Calculated properties

Rb6AsBi (P-6m2) by optB88-vdW → density of electronic states g(E) within roughly 0.4 eV on either side of the Fermi level 0.877 states/eV per atom
GaPd4La2As3 (C222) by HSE06 hybrid DFT → density of electronic states g(E) within roughly 0.4 eV on either side of the Fermi level 0.354 states/eV per atom
Hf6NS (P-31c), neutral Kr interstitial, 32-atom cell by HSE06 hybrid DFT → density of electronic states g(E) within roughly 0.4 eV on either side of the Fermi level 0.355 states/eV per atom
Ir3NiSi2 (P-4m2) by r2SCAN meta-GGA → density of electronic states g(E) within roughly 0.4 eV on either side of the Fermi level 0.567 states/eV per atom
CoIr3 (P-6m2), point defect Ni(Co), 1-in-9 replacement by DFT (PBEsol) → density of electronic states g(E) within roughly 0.4 eV on either side of the Fermi level 1.178 states/eV per atom, degree of spin polarisation around EF -0.69 %, net spin magnetisation per cell 15.61 Bohr magnetons, maximum local spin moment 1.652 Bohr magnetons
V2Ti2MoC5 (R3m) by HSE06 hybrid DFT → density of electronic states g(E) within roughly 0.4 eV on either side of the Fermi level 0.338 states/eV per atom
InCa4Sb (P4/mmm), point defect Cd(Sb), 1-in-4 replacement by r²SCAN+D3(BJ)-ATM → density of electronic states g(E) within roughly 0.4 eV on either side of the Fermi level 0.524 states/eV per atom
Hf2TiAl3 (P63/mmc) by HSE06 hybrid DFT → density of electronic states g(E) within roughly 0.4 eV on either side of the Fermi level 0.631 states/eV per atom
Y2PTe (R3m) by MS-PBEl → density of electronic states g(E) within roughly 0.4 eV on either side of the Fermi level 0.419 states/eV per atom
Sc6Ru5Fe (Immm), neutral Sc-on-Ru antisite (site 2 of 3), 24-atom cell by r2SCAN meta-GGA → density of electronic states g(E) within roughly 0.4 eV on either side of the Fermi level 0.596 states/eV per atom, degree of spin polarisation around EF -14.27 %, net spin magnetisation per cell 4.448 Bohr magnetons, maximum local spin moment 2.718 Bohr magnetons
Ni6V7 (R-3m), point defect Nb(V) (6-fold site), 1-in-28 replacement by r2SCAN meta-GGA → density of electronic states g(E) within roughly 0.4 eV on either side of the Fermi level 1.173 states/eV per atom
Co3RuSc4 (P4/mmm) by r2SCAN meta-GGA (remark: doubtful) → density of electronic states g(E) within roughly 0.4 eV on either side of the Fermi level 0.484 states/eV per atom
TlRuOCl4, point defect Va(Cl) (q = 0) in a sheet, 28-atom supercell by HSE06 hybrid DFT → density of electronic states g(E) within roughly 0.4 eV on either side of the Fermi level 0.326 states/eV per atom
Ga6Ti5Hf (Immm), point defect Va(Ti) (q = 0) (site 1 of 3), 36-atom supercell by r2SCAN meta-GGA → density of electronic states g(E) within roughly 0.4 eV on either side of the Fermi level 0.663 states/eV per atom
SnPdTi6 (Pm-3), point defect Ti(Sn) (q = 0), 32-atom supercell by r²SCAN-L → density of electronic states g(E) within roughly 0.4 eV on either side of the Fermi level 1.372 states/eV per atom
Bi3In3SeS7 (Cm) by r2SCAN meta-GGA → density of electronic states g(E) within roughly 0.4 eV on either side of the Fermi level 0.231 states/eV per atom, ΔE_mix vs. R-3m In3Bi3Se8 and R-3m In3Bi3S8 1.863 meV per atom
Mn3Ge (P63/mmc) by WC → density of electronic states g(E) within roughly 0.4 eV on either side of the Fermi level 1.139 states/eV per atom, degree of spin polarisation around EF 27.87 %, maximum local spin moment 1.624 Bohr magnetons [expt.: ordered moment 2.5 μB (for Mn, roughly, at 100 K, by neutron diffraction, on a powder)]
Hf3CaN4 (P63/mmc), point defect Zr(Hf) (site 1 of 2), x_Zr = 16.7% by r²SCAN+SOC → density of electronic states g(E) within roughly 0.4 eV on either side of the Fermi level 0.224 states/eV per atom
AlMn (Pm-3m), point defect Be(Mn), x_Be = 6.25% by HSE06 hybrid DFT → density of electronic states g(E) within roughly 0.4 eV on either side of the Fermi level 0.309 states/eV per atom, degree of spin polarisation around EF -51.59 %, net spin magnetisation per cell 54.53 Bohr magnetons, maximum local spin moment 3.970 Bohr magnetons
Y3Mg5 (Cmmm), point defect Mg(i) (q = 0), 32-atom supercell by HSE06 hybrid DFT → density of electronic states g(E) within roughly 0.4 eV on either side of the Fermi level 0.591 states/eV per atom
Al2InNi4Y (C2/m) by r2SCAN meta-GGA → density of electronic states g(E) within roughly 0.4 eV on either side of the Fermi level 0.603 states/eV per atom
ZrMoSi (Fmmm) by r2SCAN meta-GGA → density of electronic states g(E) within roughly 0.4 eV on either side of the Fermi level 0.509 states/eV per atom
PdSrP (I41md), point defect O(P), 1-in-10 replacement by HISS → density of electronic states g(E) within roughly 0.4 eV on either side of the Fermi level 0.293 states/eV per atom
Mo2TaS6, point defect Va(Mo) (q = 0) (site 1 of 2) in a sheet, 27-atom supercell by DFT-LDA → density of electronic states g(E) within roughly 0.4 eV on either side of the Fermi level 0.499 states/eV per atom